Computed values

When rhombohedral In5Ga2As2Sb5 in R3m, rhombohedral is calculated with PBEsol, the formation energy per atom is -0.10 eV/atom.
We ran LDA on tetragonal K2CsAsO4 in I-42m, tetragonal (remark: doubtful: it includes the strain energy of another functional's geometry) and found that its formation energy per atom is -1.90 eV/atom.
We ran optB88-vdW on tetragonal FeCd2O3Cl in P4/nmm, tetragonal (remark: doubtful: it includes the strain energy of another functional's geometry) and found that its formation energy per atom is -1.36 eV/atom.
When orthorhombic AgPt6Hf in Amm2, orthorhombic is calculated with mBEEF (remark: doubtful: it includes the strain energy of another functional's geometry), the formation energy per atom is -0.58 eV/atom.
We ran PET-OMat-S (machine-learned potential) on cubic CrBaSe3 in Pm-3m, cubic (remark: not the ground state) and found that its formation energy per atom is -0.91 eV/atom.
We ran r²SCAN on triclinic ZrCaSiGeO7 in P1, triclinic and found that its formation energy per atom is -3.05 eV/atom.
We ran PBEsol on Ni5Cu7 in P3m1 and found that its formation energy per atom is 0.02 eV/atom.
When Cu2MgCl4 in I-42m is calculated with r²SCAN, the formation energy per atom is -1.19 eV/atom.
When tetragonal SnAuAg4Sb2 in P-4m2, tetragonal is calculated with r²SCAN, the formation energy per atom is 0.10 eV/atom.
We ran GAM on monoclinic SnAsTe3 in P21/m, monoclinic (remark: doubtful: it includes the strain energy of another functional's geometry) and found that its formation energy per atom is 0.07 eV/atom.
When rhombohedral CoTi3S6 in R3, rhombohedral (R3 order with 45% unlike pairs) is calculated with PBEsol, the formation energy per atom is -1.24 eV/atom.
We ran r²SCAN on orthorhombic MoSi2 in Pnma, orthorhombic and found that its formation energy per atom is -0.46 eV/atom. In the lab, MoSi2 (I4/mmm) shows a formation enthalpy of -137.1 kJ/mol (298 K, combustion calorimetry).